Calculated properties

AlBi3O6 (space group Cmc2_1) by r2SCANh → calculated bandgap 3.80 eV
N3WY (space group C2/c) by HSE06 hybrid DFT → calculated bandgap 3.38 eV
B2C14CsLi (space group Pmm2) by r2SCAN meta-GGA → theoretical density 2.52 g/cm3, energy relative to the most stable decomposition products 14 meV/atom, cohesive energy Ec 6.87 eV per atom, density of states at the Fermi energy 0.01 per eV per atom
Ni11V8O32 (space group P-1) by r2SCAN+U → shear modulus of elasticity 65 GPa, Young's modulus of elasticity 168 GPa
Ba2CaLi2N6Si2Sr (space group C2/c) by r2SCAN meta-GGA → V/N 14.7 A^3/atom
AlFe2W8 (space group P4/nmm) by r2SCAN meta-GGA → shear modulus of elasticity 134 GPa, Young's modulus of elasticity 343 GPa
CoGe4Ni3 (space group Pm) by r2SCAN meta-GGA → bulk elastic modulus 147 GPa
K3Mo4O12 (space group R-3) by r2SCAN+U → average surface energy of the equilibrium crystal shape 0.31 J m⁻², fractional area of the dominant set of symmetry-equivalent faces on the Wulff polyhedron 74 %, flatness of the equilibrium crystal shape 1, elongation of the crystal's equilibrium form 2.97, degree of sphericity of the equilibrium crystal habit 0.81, formation energy of a 5 nm nanoparticle -2.057 eV per atom
La2IrTa3O12 (space group P-31m), (20-21) surface by r2SCAN meta-GGA → IP 5.00 eV
AsB(21-30) surface (space group P6_3mc) by r2SCAN+rVV10 → surface energy σ 1.75 J m⁻²
Sc17Co8Ga7 (space group Fm-3m) by r2SCAN meta-GGA → maximum atomic magnetic moment μ_max 1.66 Bohr magnetons, μ_0M_s 0.00 T, absolute value of the spin polarization at EF 0.00 %, lowest energy among non-FM spin configurations, referenced to FM -6 meV per magnetic atom
C3N2TaTi4 (space group I4/mmm) by r2SCAN meta-GGA → V/N 10.1 A^3/atom
Sr4PdSe3 (space group Cmcm) by r2SCAN+rVV10 → V/N 29.7 A^3/atom
InPd (space group P2_13) by r2SCAN meta-GGA → formation energy -0.57 eV per atom [measured: InPd (Pm-3m): formation enthalpy -122.8 kJ/mol, or -0.6364 eV/atom (powder, 320 K, liquid-tin solution calorimetry)]
Al2Cr3O12 (space group Pbcn) by r2SCAN meta-GGA → bulk elastic modulus 75 GPa
AlAs3Ga2 (space group I-4m2) by r2SCAN+rVV10 → theoretical density 4.79 g/cm3, cohesive energy Ec 3.66 eV per atom
Li4SrO (space group P4/nmm), (110) surface by PET-MAD, on structures that it relaxed and DFT didn't (remark: on (110), N next to Sr, H to O) → dissociative adsorption energy of NH3 with fragments on neighboring sites, relaxed and evaluated with a machine-learned potential -0.08 eV
Cs2BaF4 (space group I4/mmm) by HSE06 hybrid DFT → calculated bandgap 6.98 eV
O6SeW (space group P2_1/c) by HSE06+D3 → formation energy -1.20 eV per atom
Lu3ZnPO3F2 (space group R-3m) by r2SCAN meta-GGA → shear modulus of elasticity 68 GPa, Young's modulus of elasticity 175 GPa
Tb6NiBr10 (space group P-1) by the study of doping limits (r2SCAN+rVV10, against HSE06's band edges) → upper limit of the Fermi level under n-type doping, measured down from the CBM -0.77 eV, p-type doping limit above the VBM -0.62 eV
BiSbSc2 (space group R-3m) by r2SCAN+rVV10 → bulk elastic modulus 69 GPa
Cd2Mg2Se3Te (space group C2) by an optimally tuned hybrid (PBE-based) → tuned short-range Hartree–Fock exchange fraction 40.7 %, spread of the Wannier function used for tuning 2.94 Å²
Si-I, point defect H_i by the study of a defect (r2SCAN, against HSE06's band edges) → mid-gap defect formation energy in the most favourable chemical-potential limit 2.07 eV